First-principles data

Within DFT (LDA), ordered ZnS0.5Se0.5 (P3m1, No. 156) (+1% uniaxial strain along [11-20]) is found to have a volume per atom of 20 Å^3/atom.

Experiment gives YOCl (P4/nmm) a volume of 16.75 Å³/atom (diffraction). yttrium oxide chloride (P4/nmm, No. 129) was studied in DFT (PBEsol), where its volume per atom equals 16 Å^3/atom.

Co1 Ni2 Ru1 Si4 Zr2 (C222, No. 21) was studied in DFT (r2SCAN), where its volume per atom equals 14 Å^3/atom.

Ga6 In1 Sb7 (Imm2, No. 44) (+1.5% uniaxial strain along [010]) was studied in DFT (PBEsol), where its volume per atom equals 30 Å^3/atom.

Within DFT (PBEsol), Pa3 Sb4 (I-43d, No. 220) (+1% uniaxial strain along [110]) is found to have a volume per atom of 26 Å^3/atom.

ordered GeSe0.25Te0.75 (C2/m, No. 12) was studied in DFT (PBEsol), where its volume per atom equals 25 Å^3/atom.

Within rigid-ion Morse (force field), BaSrTi2O6 (P4/mmm) (+1.5% biaxial strain in the (001) plane) is found to have a volume per atom of 13 Å^3/atom.

Fe1 S8 V4 (F-43m, No. 216) was studied in PET-OMat-S (machine-learned potential), where its volume per atom equals 18 Å^3/atom.

As measured, Cu (Fm-3m) has a volume of 11.81 Å³/atom (diffraction). Within PET-OMat-S (machine-learned potential), fcc copper is found to have a volume per atom of 12 Å^3/atom.

Within rVV10, ordered GeS0.25Se0.75 (Pm, No. 6) (+3.6% uniaxial strain along [100]) is found to have a volume per atom of 25 Å^3/atom.

strontium hydride fluoride (F-43m, No. 216) (-1.5% biaxial strain in the (001) plane) was studied in DFT (PBEsol), where its volume per atom equals 16 Å^3/atom.

Al2 N5 Sc2 Y1 (R3m, No. 160) (at 6 GPa) was studied in DFT (PBE), where its volume per atom equals 11 Å^3/atom.